DFT results

GGA-PBEsol predicts that GdScO$_{3}$ (gadolinium scandium oxide) (No. 62) (ε_[001] = -2%, uniaxial) (remark: without LO-TO splitting) has a top zone-centre optical mode of 660 cm-1. Experiment gives unstrained GdScO3 (Pnma) a highest zone-centre phonon of 669 cm⁻¹ (single crystal, polarized Raman scattering at room temperature). GGA-PBEsol predicts that HP-bismuth sesquioxide has a lowest optical phonon frequency at Γ (imaginary shown as negative) of 41.88 cm-1. HISS+SOC predicts that AlAs$_{2}$GaIn$_{2}$Sb$_{2}$ (No. 1) has a harmonic mean of the directional hole effective masses of 0.129 m_e and a highest Γ-point phonon frequency of the simulation cell of 350.5 cm-1. mTASK gives HgMn$_{3}$Te$_{4}$ (No. 1) (ε_[010] = +3%, uniaxial) a maximum site-projected spin moment of 4.594 μ_B. r²SCAN gives BaBiIO$_{2}$ (No. 107) (shear strain of +2.25% between the [100] and [001] directions) a static ε$_{r}$ of 26.4. r²SCAN gives LiZn2GaCd (I-4m2) a mass per unit volume of 5.460 g/cc, a nearest-neighbor distance averaged over all atoms of 2.640 Å, a cell length a of 4.110 Å, a unit-cell parameter c of 11.52 Å and a mean distance d$_{avg}$ of the 8 nearest atoms from the Cd site of 2.785 Å. PET-OMAD-S (machine-learned potential) predicts that Hg$_{3}$Se$_{2}$Te$_{2}$Zn (No. 35) (remark: without LO-TO splitting) has a top zone-centre optical mode of 195 cm-1. LDA predicts that Ga3Al4P6As (R3m) has a CBM effective mass of 0.35 m_e. PET-OMat-S (machine-learned potential) gives CuGa$_{5}$Zr (No. 123) a ΔH$_{f}$ of -0.26 eV atom⁻¹. mBEEF predicts that CrNa$_{2}$S$_{4}$Ti (No. 10) (remark: doubtful: the cell isn't fully relaxed) has a ΔH$_{f}$ of -1.35 eV atom⁻¹. HSE gives double perovskite barium zinc tungstate ((110) in-plane biaxial strain of +3.6%) (remark: without LO-TO splitting) a top zone-centre optical mode of 804 cm-1. Experimentally, unstrained Ba2ZnWO6 (Fm-3m) has a highest zone-centre phonon of 822 cm⁻¹ (powder, Raman). r²SCAN+rVV10 predicts that AuCuSn (No. 129) has a ΔH$_{f}$ of 0.03 eV atom⁻¹. r²SCAN predicts that Ag$_{5}$Ni$_{2}$ (No. 12) has a density of states within about 0.2 eV of the Fermi energy of 0.578 states/eV per atom. PET-OMat-S (machine-learned potential) predicts that C$_{4}$MoSiTi$_{2}$ (No. 156) has a bulk modulus K of 179 GPa. r²SCAN+D3(BJ) predicts that HfSe$_{3}$ (hafnium triselenide) (No. 11) (shear strain of +0.75% between the [100] and [010] directions) (remark: without LO-TO splitting) has a top zone-centre optical mode of 294 cm-1. Experiment gives unstrained HfSe3 (P21/m) a highest zone-centre phonon of 296 cm⁻¹ (Ag diatomic Se-Se stretch, Raman). GGA-PBEsol gives Hf$_{3}$N$_{4}$ (trihafnium tetranitride) (No. 12) (remark: without LO-TO splitting) a top zone-centre optical mode of 755 cm-1.